1. Al$_{4}$Pt in C2/m, at 10 gigapascals: rev-vdW-DF2 density of states within about 0.2 eV of the Fermi level 0.309 states/eV per atom
2. CoNi$_{3}$Si$_{8}$ in C2/m, +1% [010] uniaxial strain: PBE density of states within about 0.4 eV of the Fermi level 0.222 states/eV per atom, energy relative to the unstrained cell 0.750 meV/atom, uniaxial stress, positive in tension 1.821 GPa
3. BiMn$_{2}$O$_{6}$Sb in R3, (0001)-layered antiferromagnetic order: PBEsol lattice constant a 5.492 Å, lattice constant c 13.64 Å, density 7.501 g/cm³, mean distance to the nearest neighbour 1.989 Å
4. SnPtS2Se2, sheet, -1.2% biaxial strain in its plane: PBE (remark: doubtful: the result may have an error that comes from the set-up or the analysis) electron effective mass 0.47 electron masses
5. Al$_{2}$O$_{3}$ in R3m, +1.2% [0001] uniaxial strain: rigid-ion Morse (force field) lowest optical phonon at the zone centre (negative if imaginary) 164.7 cm⁻¹
6. Ba$_{2}$O$_{9}$SrTi$_{3}$ in Pm: B3LYP computed smallest direct gap 4.218 eV
7. orthorhombic Br$_{3}$CsPb, +1% [100] uniaxial strain: r2SCAN hole mass (harmonic mean over directions) 1.587 m_e, energy relative to the unstrained cell 0.111 meV/atom, uniaxial stress, positive in tension 0.117 GPa; vs observed: unstrained Br3CsPb (Pnma): hole mass 0.24 m_e (single crystal, angle-resolved photoelectron spectroscopy)
8. As$_{2}$Cd$_{3}$I$_{2}$Mn in P3m1, FM spin arrangement: PBEsol magnetic moment 0.62 μB per atom